DFT results

| Formula | Symmetry | Case | Functional | Remark | Result | observed |
|---|---|---|---|---|---|---|
| Rb3Ta(O2)4 | I-42m, tetragonal | - | DFT-r2SCAN | - | mean vibrational wavenumber of the Rb sublattice 81 1/cm; mean vibrational wavenumber of the Ta sublattice 188 1/cm; mean vibrational wavenumber of the O sublattice 408 1/cm | - |
| intermetallic TaTc | Pm-3m, cubic | - | r²SCAN + SOC | The undoped crystal's own electrons and holes change the coefficient by 10 μV/K or more up to 10²¹ per cm³ at 300 K, up to 10²¹ at 600 K and up to 10²¹ at 900 K, and the second set's often at heavier doping and lower temperature too. Those values hang on the overlap, and on giving electrons and holes the same relaxation time. HSE06 gives these bands no gap | S_undoped(300 K) 3 uV/K; S_undoped(600 K) 6 uV/K; S_undoped(900 K) 9 uV/K | - |
| Nb3O5 | Cc | - | PBEsol+U | - | second-order elastic constant C44 28.2 GPa; second-order elastic constant C55 55.1 GPa; second-order elastic constant C66 57.3 GPa; second-order elastic constant C15 27.5 GPa; second-order elastic constant C25 -22.3 GPa; second-order elastic constant C35 -9.4 GPa | - |
| niobium vanadium carbide (Nb2VC2) | C2/m, monoclinic | - | DFT-r2SCAN | - | rms Fermi velocity √⟨v_F²⟩ 0.42 ×10⁶ m/s; logarithmic average phonon frequency ω_log 30 meV; α²F(ω)/ω-weighted RMS phonon energy 42 meV; λ⟨ω²⟩ 660 meV²; energy below which phonons contribute 50% of the EPC constant λ 26 meV; maximum phonon energy 89 meV | - |
| dolomite-type BaTi(BO3)2 | R-3 | electrons | r²SCAN + SOC | - | thermopower at 600 K for a doping level of 1e+18 cm⁻³ -730 uV/K; thermopower at 600 K for a doping level of 1e+19 cm⁻³ -532 uV/K; thermopower at 600 K for a doping level of 1e+20 cm⁻³ -334 uV/K; thermopower at 600 K for a doping level of 1e+21 cm⁻³ -146 uV/K | - |
| barium phosphide (BaP3) | P21/c, monoclinic | - | r²SCAN + SOC | - | undoped thermopower at 900 K with ∇T along the direction of best electrical conduction -471 uV/K; S (undoped, second-best conducting axis, 900 K) 231 uV/K; S (undoped, third-best conducting axis, 900 K) -111 uV/K | - |
| rubidium platinum carbide (Rb2PtC2) | P-3m1, trigonal | - | DFT-r2SCAN | without LO-TO splitting | highest phonon wavenumber at q = 0 (without LO–TO splitting) 1842 1/cm | highest zone-centre phonon 1833 cm⁻¹ (powder, Raman) |
| magnesium tin silicide (Mg6Sn2Si) | Immm, orthorhombic | - | r²SCAN + SOC | The undoped crystal's own electrons and holes change the coefficient by 10 μV/K or more up to 10¹⁸ per cm³ at 300 K, up to 10¹⁹ at 600 K and up to 10²⁰ at 900 K, and the second set's often at heavier doping and lower temperature too. Those values, of which some even have their sign reversed, hang on the gap, and on giving electrons and holes the same relaxation time. r2SCAN usually makes a gap too narrow. HSE06 gives these bands a gap of 0.26 eV | intrinsic σ/τ along c at room temperature 0.017 ×10¹⁸ per Ω m s; intrinsic σ/τ along c at 600 K 0.69 ×10¹⁸ per Ω m s; intrinsic σ/τ along c at 900 K 3.3 ×10¹⁸ per Ω m s | - |